ordered MoS0.25Se1.75 (#156), under biaxial strain of +2% in the (0001) plane by HSE06@PBE → computed VBM–CBM gap 0.72 eV
2H-aluminum phosphide by HSE06@PBE → computed VBM–CBM gap 2.67 eV; vs lab value: AlP (F-43m): band gap = 2.5 eV (0 K)
hexagonal close-packed lutetium by r²SCAN+D3(BJ) → computed VBM–CBM gap 0.00 eV; vs lab value: band gap = 0 eV (a metal, no gap)
ilmenite-type magnesium metagermanate (#148), uniaxial [11-20] strain of +1.5% by HSE06@PBE → computed VBM–CBM gap 5.93 eV; vs lab value: unstrained MgGeO3 (Pbca): optical gap = 5.68 eV (polycrystal, 295 K, diffuse reflectance)
Ag2GaAlO4 (#164) by GW (G0W0@PBEsol) → computed VBM–CBM gap 2.26 eV
Al4PN3 (#215) by DFT-HSE06 (remark: doubtful: the step to a band edge, which was taken from another method's bands, may not hold here) → computed VBM–CBM gap 0.52 eV
In7AlP7As (#6) by DFT-PBEsol → computed VBM–CBM gap 0.58 eV
ZrTiO4 (Cmmm), +1.5% uniaxial strain along [001] by GW (G0W0@PBE) → computed VBM–CBM gap 3.37 eV; vs lab value: unstrained ZrTiO4 (alloy, Pbcn): band gap = 3.65 eV (diffuse reflectance at room temperature)
Tl2SnTe3 (C2/m) by HSE06@PBE (remark: doubtful: the step to a band edge, which was taken from another method's bands, may not hold here) → computed VBM–CBM gap 0.48 eV
Zn2SnHfO6 (#146) by DFT-PBEsol → computed VBM–CBM gap 2.63 eV
Al7P3As2Sb2 (#160), under biaxial strain of -3% in the (0001) plane by B3LYP → computed VBM–CBM gap 1.13 eV
ordered PbSe0.5Te0.5 (#99), +1% strain along [001], no Poisson relaxation by DFT-PBEsol → computed VBM–CBM gap 0.44 eV; vs lab value: unstrained PbSe0.5Te0.5 (alloy, Fm-3m): band gap = 0.3 eV (300 K, optical gap)